Compound, Symmetry, observed, Theory, Atomic volume [Å³/atom]
MgPb5Te3Se3, "P4/mmm, no. 123", -, DFT-PBEsol, 30.0
PdZr6Se2, "P-62m, no. 189", -, DFT-r2SCAN, 20.1
PdAu2Sn4, C2/m, -, DFT-PBEsol, 22.6
Cu2GeSeS2, Cc, -, SevenNet-0+D3(BJ) (machine-learned potential), 19.0
CeAgSi2, Cmcm, -, DFT-PBEsol, 18.7
Au3Sb2, P-3m1, -, DFT-PBEsol, 22.0
InSbSe2, "R-3m, no. 166", -, DFT-PBEsol, 26.1
SrZrAs2O8, C2/m, -, DFT (LDA), 14.3
VHfO4, "Pmc2_1, no. 26", -, DFT-r2SCAN, 17.8
Fe2CuS3, "Pnma, no. 62", -, PET-OMAD-S (machine-learned potential), 14.6
CrV4, "R-3m, no. 166", -, SevenNet-0 (machine-learned potential), 13.0
Sr2YTaO6, I4/m, "Sr2YTaO6 (P21/c): volume 14.04 Å³/atom (293 K, diffraction)", DFT-PBEsol, 14.0